r2SCAN+D4 predicts that Cs3KAuI2Cl (space group Pm) (remark: without LO-TO splitting) has a top optical phonon of 120 cm-1. In the lab, unstrained NbS2 (3-layer polytype, R3m) shows a highest zone-centre phonon of 450 cm⁻¹ (Raman spectroscopy). optB88-vdW predicts that 3R-NbS2 (space group R3m) (-1% biaxial strain in the (0001) plane) (remark: without LO-TO splitting) has a top optical phonon of 378 cm-1. r2SCAN+D3(BJ) gives Sc3BiS2Te4 (space group R3m) (remark: without LO-TO splitting) a top optical phonon of 279 cm-1. HSE06 hybrid DFT predicts that NiRhAl2 (space group P3m1) (remark: without LO-TO splitting) has a top optical phonon of 390 cm-1. r2SCAN meta-GGA gives Ca4N2ClI (space group R-3m) (-2.4% biaxial strain in the (11-20) plane) (remark: without LO-TO splitting) a top optical phonon of 508 cm-1. r2SCAN meta-GGA gives Tl2NaKI4 (space group P2/m) (-1.5% uniaxial strain along [100]) (remark: without LO-TO splitting) a top optical phonon of 127 cm-1. r2SCAN meta-GGA predicts that CaMg2As2O8 (space group P-3) (on the lattice of CaMg2P2O8) (remark: without LO-TO splitting) has a top optical phonon of 1065 cm-1. rVV10 gives BiAlCl6 (space group P312) (remark: without LO-TO splitting) a top optical phonon of 323 cm-1. HSE06 hybrid DFT gives GaMg3La4 (space group R-3m) (at 2 GPa) (remark: without LO-TO splitting) a top optical phonon of 217 cm-1. PET-OMAD-S (machine-learned potential) gives WNb2 (space group I4/mmm) (remark: without LO-TO splitting) a top optical phonon of 215 cm-1. PET-OMAD-S (machine-learned potential) gives Cd5ZnNi4Pd2 (space group I4/mmm) (at 3 GPa) (remark: without LO-TO splitting) a top optical phonon of 242 cm-1. DFT (PBEsol) predicts that Tl4GeBi2S (space group I-42m) (remark: without LO-TO splitting) has a top optical phonon of 178 cm-1. HISS gives Zr2N2Se (space group P63/mmc) (at 12 GPa) (remark: without LO-TO splitting) a top optical phonon of 721 cm-1. vdW-DF-C09 predicts that YKPo2 (space group P63/mmc) (remark: without LO-TO splitting) has a top optical phonon of 177 cm-1. r2SCAN+D3(BJ) gives YHCl2 (space group P63/mmc) (on the lattice of LaHCl2) (remark: without LO-TO splitting) a top optical phonon of 910 cm-1. r2SCAN meta-GGA gives InCdRbBr6 (space group P312) (on the lattice of RbCdInCl6) (remark: without LO-TO splitting) a top optical phonon of 212 cm-1. HSEsol predicts that GaRuSc (space group Cmcm) (remark: without LO-TO splitting) has a top optical phonon of 314 cm-1. HSEsol gives HfTaWMo (space group Pmmm) (remark: without LO-TO splitting) a top optical phonon of 210 cm-1. DFT (PBEsol) gives RhCu5 (space group Cmmm) (remark: without LO-TO splitting) a top optical phonon of 261 cm-1. DFT (PBEsol) predicts that ZnCd2BeSe4 (space group R3m) (remark: without LO-TO splitting) has a top optical phonon of 523 cm-1. DFT (PBEsol) predicts that Ti2HfN (space group Cmmm) (remark: without LO-TO splitting) has a top optical phonon of 664 cm-1. r2SCAN meta-GGA predicts that HgSn2Pb2S5 (space group Cm) (+1.5% biaxial strain in the (010) plane, other dimensions held) (remark: without LO-TO splitting) has a top optical phonon of 326 cm-1. HSE06 hybrid DFT gives fluorite-type Sn2Pt (space group Fm-3m) (+2% biaxial strain in the (111) plane) (remark: without LO-TO splitting) a top optical phonon of 146 cm-1. PET-OMAD-S (machine-learned potential) predicts that CuAu-type IrNb (-1% uniaxial strain along [100]) (remark: without LO-TO splitting) has a top optical phonon of 208 cm-1.